Simulation summary

α-Ga₂O₃ (R3̄c, No. 167), (0001) surface, 9.1 Å film by PET-MAD-S 1.6 (machine-learned potential) → E_surf 1.21 J/m²
ordered Si₁.₅Ge₀.₅C (I4̄m2, No. 119), (1 0 0) surface, 6.5 Å film by GGA-PBEsol → density of electronic states g(E) within roughly 0.2 eV on either side of the Fermi level 0.197 states/eV per atom
Ta₃AlC₂ MAX phase, iron-on-aluminum substitution (Fe(Al)), 25% Fe by GGA-PBE → density of electronic states g(E) within roughly 0.4 eV on either side of the Fermi level 0.315 states/eV per atom, spin polarization P close to the Fermi level 1.16 %, total spin moment per cell 1.677 μ_B, largest local magnetic moment (spin contribution) 1.702 μ_B
Ca₃PbF₈ (Cmmm, No. 65), sulfur-on-fluorine substitution (S(F)) (next to 3 Ca, 6 F and 1 Pb), 1 in 16 by optB88-vdW → total spin moment per cell 1 μ_B, largest local magnetic moment (spin contribution) 0.579 μ_B
W₂MoN₃ (P6̄2m, No. 189) by PET-MAD-S 1.6 (machine-learned potential) → mean atomic volume 10.1 Å^3/atom
ordered InAs₀.₇₅P₀.₂₅ (P4̄3m, No. 215) by LDA → enthalpy of formation -0.20 eV atom⁻¹
InCu₃O₂ (R3̄m, No. 166), zinc-on-indium substitution (Zn(In)), 1 in 4 by GGA-PBE → density of electronic states g(E) within roughly 0.4 eV on either side of the Fermi level 0.152 states/eV per atom
RbAuI₃ (C2/m, No. 12) by rVV10 → calculated band gap Eg 0.74 eV; vs experimental value: band gap = 1.11 eV (distorted double perovskite, monoclinic, powder absorption spectroscopy)